LiPdGeO4 (space group Imma); r2SCAN shifted to the HSE06 gap; theoretical absorption edge offset above E_g: 0.34 eV; photon energy hν at the 10 per micron onset of direct absorption: 2.50 eV; absorption coefficient at 589 nm from direct transitions: 0.00 per μm; η_max of an ideal 0.5 μm thick solar cell (direct transitions only): 13.7 %
monoclinic Ra2AgBr6 (space group P21/c); r2SCAN+rVV10; average QTAIM charge of Ag: 0.64 e; average QTAIM charge of Ra: 1.61 e; average QTAIM charge of Br: -0.64 e
monoclinic Ba2SnS4 (space group P21/m); r2SCAN+rVV10; mean atomic volume: 29.3 Å³ per atom [expt.: Ba2SnS4 (Pna21): volume = 29.54 Å³/atom (diffraction)]
triclinic C8H17N5O2 (space group P-1); r2SCAN+rVV10 shifted to the HSE06 gap; real part of the refractive index at 589 nm with the electric field 33° off the b axis: 1.52; index of refraction at 589 nm for light polarized 25° from the c-axis: 1.70; index of refraction at 41° to the a-axis for a wavelength of 589 nm: 1.79
orthorhombic CsRbS2 (space group Pnma); r2SCAN+rVV10; m_e* (DOS): 1.5 m_0; effective DOS N_c (T = 300 K): 4.8e+19 per cm³; gap to the next-higher conduction band: 0.00 eV; effective mass of a hole (m*_h): 3.2 m_0; hole density-of-states effective mass: 4.9 m_0; effective density of states in the valence band at room temperature: 2.8e+20 per cm³
V2Pd8Sn (space group C2/m); DFT (r2SCAN); closest V–Pd contact distance: 2.66 Å; closest Pd–Sn contact distance: 2.74 Å
tetragonal Pd7AgSe2 (space group I4/mmm); DFT (r2SCAN); reflectivity (450 nm): 56 %; reflectivity (550 nm): 59 %; reflectivity (633 nm): 58 %; reflectivity (650 nm): 57 %
hexagonal VCrAlC (space group P63mc); DFT (r2SCAN); theoretical bandgap energy: 0.00 eV